Computed values

Stillinger-Weber (force field) gives Cd5S3Se2 [R3m] a volume per atom of 25.9 Å3/atom.
PBEsol predicts that Bi2O2Se [I4/mmm] has a volume per atom of 18.2 Å3/atom. When it is measured, the volume is 18.49 Å³/atom (diffraction).
PBE predicts that 3C-gallium monophosphide has a volume per atom of 20.9 Å3/atom. In the lab, GaP (F-43m) shows a volume of 20.24 Å³/atom (diffraction).
PBEsol predicts that monoclinic Fe4Ni [C2/m] has a volume per atom of 11.1 Å3/atom.
PBE+D4 predicts that cubic BaSr [Pm-3m] has a volume per atom of 59.9 Å3/atom.
PET-OMAD-S+D3(BJ) (machine-learned potential) predicts that triclinic Zn6Ga2AlBN8 [P1] has a volume per atom of 12.9 Å3/atom.
PBE gives wurtzite ZnO [P63mc] a volume per atom of 12.4 Å3/atom. When it is measured, the volume is 11.80 Å³/atom (diffraction).
PET-OMat-S (machine-learned potential) gives tetragonal SrNi2Ge2 [I4/mmm] a volume per atom of 18.1 Å3/atom.